DFT results

| Formula | Space group | System | measured | Method | Average volume per atom [A^3/atom] |
|---|---|---|---|---|---|
| InSe | No. 160 | under biaxial strain of +1.5% in the (0001) plane | - | CHGNet 0.3.0+D3(BJ) (machine-learned potential) | 29.4 |
| NiPt | No. 166 | - | - | EAM (force field) | 12.7 |
| Tl6SiGeF14 | Cmmm | +2.4% biaxial strain in the (100) plane | - | r2SCAN | 17.2 |
| Sn2SSe3 | P3m1 | - | - | PET-MAD-S 1.6+D3(BJ) (machine-learned potential) | 25.2 |
| fluorite-type AuIn<sub>2</sub> | - | - | volume 22.91 Å³/atom (diffraction) | PBEsol | 23.1 |
| ordered Hg<sub>0.75</sub>Zn<sub>0.25</sub> | No. 225 | - | - | PBE+D4 | 22.8 |
| KS | P-62m | - | - | PBE | 31.5 |
| ordered Cd<sub>0.5</sub>Zn<sub>0.5</sub>O | No. 115 | under biaxial strain of +1% in the (100) plane | - | PBEsol | 14.0 |